First-principles data

Nb2WCN2 (space group Pm, No. 6)
functional: SevenNet-l3i5 (machine-learned potential)
remark: without LO-TO splitting
top optical phonon: 699 cm-1

ordered InSe0.5S0.5 (space group P-6m2, No. 187)
functional: PBE+D4
remark: without LO-TO splitting
top optical phonon: 273 cm-1

ordered Sc0.5In0.5N (space group Pmn21, No. 31), uniaxial strain ε = +1.6% along [001]
functional: DFT (r2SCAN)
remark: without LO-TO splitting
top optical phonon: 626 cm-1

TiSi (space group Cmmm, No. 65), under 2.5 GPa pressure
functional: DFT-LDA
remark: without LO-TO splitting
top optical phonon: 380 cm-1

VCoSi (space group F-43m), -3% biaxial strain in the (001) plane
functional: DFT (PBEsol)
remark: without LO-TO splitting
top optical phonon: 407 cm-1

HfTi2NbN4 (space group P2/m, No. 10)
functional: PET-OMat-S (machine-learned potential)
remark: without LO-TO splitting
top optical phonon: 548 cm-1

Sn3Sb4 (space group P63/m, No. 176)
functional: DFT (PBE)
remark: without LO-TO splitting
top optical phonon: 165 cm-1

Li5AgO2S (space group P4/mmm, No. 123)
functional: MACE-MPA-0 (machine-learned potential)
remark: without LO-TO splitting
top optical phonon: 532 cm-1

Hf2ZrVO8 (space group C2/m, No. 12)
functional: MACE-MPA-0 (machine-learned potential)
remark: without LO-TO splitting
top optical phonon: 640 cm-1

NaLiSe (space group P4/nmm, No. 129)
functional: PET-MAD-S 1.6+D3(BJ) (machine-learned potential)
remark: without LO-TO splitting
top optical phonon: 377 cm-1

ordered Cd0.5Hg0.5Se0.5Te0.5 (space group R3m, No. 160), +3% isotropic strain within the (0001) plane
functional: PBE+D3(BJ)
remark: without LO-TO splitting
top optical phonon: 157 cm-1

InAlO3 (space group Cm, No. 8)
functional: DFT (PBEsol)
remark: without LO-TO splitting
top optical phonon: 761 cm-1

cubic GaAs, +3% [110] uniaxial strain, lateral dimensions fixed
functional: SevenNet-0 (machine-learned potential)
remark: without LO-TO splitting
top optical phonon: 212 cm-1
measured: unstrained GaAs (F-43m): highest zone-centre phonon = 269.1 cm⁻¹ (polycrystal, 295 K, micro-Raman)

ordered NbAs0.25P0.75 (space group C2, No. 5)
functional: SevenNet-0 (machine-learned potential)
remark: without LO-TO splitting
top optical phonon: 333 cm-1

MoSSe (space group P-6m2), +2% biaxial strain in the (0001) plane
functional: GFN1-xTB (tight binding)
remark: doubtful: it relaxed to a cell whose proportions differ from the given one's by over 8%; without LO-TO splitting
top optical phonon: 377 cm-1
measured: MoSSe (Janus 2H-type monolayer, P3m1): highest zone-centre phonon = 441 cm⁻¹ (monolayer, 298 K, Raman)

MgZnO2 (space group Pmn21), -0.8% uniaxial strain along [001]
functional: rigid-ion Morse (force field)
remark: without LO-TO splitting
top optical phonon: 692 cm-1

TeO3 (space group R-3c), at 15 GPa
functional: PBE+D3(BJ)
remark: without LO-TO splitting
top optical phonon: 720 cm-1

ordered In0.5Ga0.5P0.5Sb0.5 (space group Pmm2, No. 25)
functional: CHGNet 0.3.0 (machine-learned potential)
remark: doubtful: it relaxed to a cell whose proportions differ from the given one's by over 8%; without LO-TO splitting
top optical phonon: 213 cm-1

IrCo3GeSi3 (space group R3, No. 146), under 3 GPa pressure
functional: SevenNet-l3i5 (machine-learned potential)
remark: without LO-TO splitting
top optical phonon: 404 cm-1

GeZn3O4 (space group P4/mmm)
functional: MACE-MPA-0 (machine-learned potential)
remark: without LO-TO splitting
top optical phonon: 451 cm-1

Y2Ga2AlN5 (space group R-3m, No. 166)
functional: MACE-MPA-0 (machine-learned potential)
remark: without LO-TO splitting
top optical phonon: 618 cm-1

marcasite-type RuSb2, +0.75% isotropic strain within the (100) plane
functional: DFT (PBEsol)
remark: without LO-TO splitting
top optical phonon: 245 cm-1

ordered Mg0.75Zn0.25O (space group C2/m, No. 12), +1.5% biaxial strain parallel to (001), zero out-of-plane strain
functional: PET-OMat-S (machine-learned potential)
remark: without LO-TO splitting
top optical phonon: 519 cm-1

AlB2N3 (space group Fmm2), at 3 GPa
functional: rVV10
remark: without LO-TO splitting
top optical phonon: 1192 cm-1